Computed values

When ScZr$_{2}$Mg (I$\bar{4}$m2) is calculated with M06-SX, the calculated band gap is 0.00 eV.
When CaTiF$_{6}$ (calcium fluorotitanate) (Fm$\bar{3}$m) is calculated with LDA, the calculated band gap is 4.74 eV.
When La$_{2}$AgSi (Fm$\bar{3}$m) is calculated with HSE06, the calculated band gap is 0.00 eV.
We ran HSE06 on Mg$_{3}$HgS$_{2}$Se$_{2}$ (R3m) and found that its calculated band gap is 2.12 eV.
When K$_{2}$LiTlCl$_{6}$ (Fm$\bar{3}$m) is calculated with HSE06, the calculated band gap is 2.95 eV.
We ran HSE12s+SOC on Li2GaBS4 (I-4) and found that its calculated band gap is 4.03 eV.
We ran HISS on Ge$_{2}$In$_{2}$Te$_{5}$ (P$\bar{3}$m1) and found that its calculated band gap is 0.00 eV.
When ScCuOSe (P4/nmm) is calculated with DD-RSH-CAM, the calculated band gap is 2.57 eV.
We ran HSE06 on BaOsO$_{3}$ (Pm$\bar{3}$m) (under 16 GPa) and found that its calculated band gap is 0.00 eV. Experimentally, BaOsO3 (Pm-3m) at ambient pressure has a band gap of 0 eV (a metal, no gap).
When CdHg$_{3}$ZnSe$_{5}$ (R3m) is calculated with GGA-PBEsol, the calculated band gap is 0.00 eV.
When Ca$_{10}$CuAg (I4/mmm) is calculated with r²SCAN+rVV10, the calculated band gap is 0.00 eV.
When Sr$_{4}$YSc$_{7}$O$_{16}$ (Pm) (under 2 GPa) is calculated with HSE06, the calculated band gap is 5.17 eV.
When Nb$_{7}$Mo (I4/mmm) is calculated with HSE06, the calculated band gap is 0.00 eV.
When Al$_{4}$SnSiTe$_{2}$ (I$\bar{4}$) (same cell size and shape as Al$_{4}$SnSiSe$_{2}$) is calculated with HSE06, the calculated band gap is 1.25 eV.
We ran r²SCAN+D3(BJ)-ATM on Mg$_{4}$S$_{5}$O$_{3}$ (R3) and found that its calculated band gap is 2.38 eV.
When CsGaSbH (P3m1) is calculated with HSE06, the calculated band gap is 1.25 eV.
We ran GGA-PBEsol on Hg$_{3}$ZnS$_{2}$Te$_{2}$ (Pmm2) (+2.4% (001) biaxial strain) and found that its calculated band gap is 0.00 eV.
We ran HSE06 on hexagonal zinc(II) sulfide (uniaxial [1$\bar{1}$00] strain of +2.25%, laterally clamped) and found that its calculated band gap is 3.17 eV. When unstrained ZnS (2H, P63mc) is measured, the band gap is 3.91 eV (2 K, gap at Gamma).
We ran LDA on GaAlB2Sb4 (Pmm2) (+3% biaxial strain in the (001) plane, other dimensions held) and found that its calculated band gap is 0.00 eV.
We ran LDA on K$_{2}$MgH$_{3}$F (Immm) and found that its calculated band gap is 3.37 eV.
We ran r²SCAN on LiNO2 (Imm2) and found that its calculated band gap is 2.41 eV.
When BaHgAsH (P4/nmm) is calculated with MGGAC, the calculated band gap is 0.00 eV.
When Li$_{3}$UO$_{4}$ (I4/mmm) (+3% strain applied along the [100] axis) is calculated with HISS, the calculated band gap is 5.16 eV.
We ran r²SCAN0 on Sc$_{3}$BiSe$_{4}$Te$_{2}$ (Cm) and found that its calculated band gap is 2.40 eV.